With r2SCAN+D3(BJ)-ATM, we obtain for the magnesium cadmium zinc selenide Mg2CdZnSe4 (space group P3m1) a theoretical band gap of 1.82 eV.
Calculations on a germanium substitutional on arsenic in InB2P2As (space group P3m1) (1/4 substitution) with optB88-vdW yield a density of states within about 0.4 eV of the Fermi level of 0.104 states/eV per atom.
Calculations on a neutral titanium-site vacancy (next to 4 S and 2 Se) in a sheet of Hf3Ti2S4Se6 (30-atom host supercell, chemical potentials taken from the elemental phases) with MACE-MPA-0 (machine-learned potential) (remark: doubtful: the cell, or its vacuum, may be too small for this result) yield a defect formation energy of 5.17 eV.
Calculations on intermetallic WRh3 (space group Pmmn) with DFT-PBEsol yield a theoretical band gap of 0.00 eV.
Calculations on the HfTaCN (11-20) surface (space group P3m1) (6.2-Å-thick slab) with DFT-r2SCAN yield a work function of 3.90 eV.
With rVV10, we obtain for a neutral Se-on-Sn antisite in SnGeSSe3 (space group C2/m) (24-atom cell) (remark: doubtful: it relaxed to a cell whose proportions differ from the given one's by over 8%) a theoretical gap between filled and empty levels of 0.000 eV.
With SOGGA, we obtain for a (100) slab of strontium silver gallium silicide SrAg2GaSi (space group I4mm) (4.4-Å-thick slab) a theoretical band gap of 0.00 eV.
Calculations on intermetallic Ta2Pt (space group I4/mcm) with PET-MAD-S 1.6 (machine-learned potential) yield an elastic constant C44 of 82.07 GPa, a Poisson's ratio (Hill average) of 0.355, a longitudinal speed of sound in a polycrystal of 4.195 km/s, a transverse speed of sound in a polycrystal of 1.986 km/s and an elastic Debye temperature of 255.5 K.
Calculations on an antimony substitutional on vanadium in 1T-VS2 (1/9 substitution) with r2SCAN+D3(BJ) yield a lattice constant a of 3.336 Å, a lattice constant c of 5.682 Å, a mean distance from the doped site to its 6 nearest neighbours of 2.472 Å and a change in volume per atom of 5.229 %.
With TASK, we obtain for a sheet of YGaI4 (space group C2/m) (1 layer) (remark: doubtful) a mean electron mass of 0.80 electron masses.
Calculations on the (11-20) surface of Co2NiCu (space group P3m1) (6.2 Å film) with DFT-HSE06 (remark: doubtful: it includes the strain energy of another functional's geometry) yield a surface energy of 1.51 J/m².
Calculations on the CmCl3 (10-10) surface (space group P63/m) (6.4-Å-thick slab) with PBEsol+U (remark: doubtful: it includes the strain energy of another functional's geometry) yield a surface energy of 0.13 J/m².
Calculations on intermetallic La8CuSn2 (space group P-1) with PET-OMAD-S (machine-learned potential) yield an energy of formation of -0.47 eV per atom.
Calculations on intermetallic VRuCoGa (space group P4mm) with DFT-HSE06 yield a net moment of 0.29 μB per atom. When VRuCoGa (alloy, Pm-3m) is measured, the saturation moment per atom is 0.21 μB (5 K, VSM magnetisation isotherm up to 40 kOe).
With DFT-r2SCAN, we obtain for B5P2AsSb2 (space group P1) an energy of formation of -0.03 eV per atom.
With DFT-r2SCAN, we obtain for the (101) surface of Ta5Rh4Pd (space group P4/mmm) (11.2 Å film) a work function of 4.09 eV.